First-principles data

At the SevenNet-l3i5 (machine-learned potential) level, SmSb2O4Cl (space group P4/mmm, no. 123) shows a volume of 16.4 Å³ per atom. At the LDA level, ordered Mg0.75Hg0.25S0.25Se0.75 (space group Pm, no. 6) shows a volume of 25.7 Å³ per atom. According to LDA, MgZnC (space group P42/mmc) has an onset of strong absorption (10 per μm) of 1.674 eV, a reflectance at 589 nm of 38.10 %, a refractive index at 589 nm of 3.966, an extinction coefficient at 589 nm of 0.984, a refractive index at 193 nm of 1.653 and an extinction coefficient at 193 nm of 2.722. At the HSE06 level, hexagonal Dy2O3 (remark: doubtful) shows a computed band gap of 5.15 eV. In experiments on Dy2O3 (Ia-3), the band gap is 5.0 eV. At the r2SCAN level, K2TaBr6 (space group Fm-3m, no. 225) (-1.5% biaxial strain in the (001) plane) shows a density of states within about 0.2 eV of the Fermi level of 0.954 states/eV per atom, an energy relative to the unstrained cell of 1.091 meV/atom and a mean in-plane stress, positive in tension of -0.372 GPa. According to PBEsol, ScNbF8 (space group Amm2, no. 38) (remark: without LO-TO splitting) has a highest zone-center phonon frequency of 719 cm⁻¹. At the GFN1-xTB (tight binding) level, alpha-Ga2O3 shows a volume of 10.4 Å³ per atom. Measurements on Ga2O3 (C2/m) find a volume of 10.44 Å³/atom (273 K, diffraction). At the r2SCAN level, Fe5Tl (space group P4/mmm) (remark: doubtful: it includes the strain energy of another functional's geometry) shows a formation energy of 0.26 eV per atom.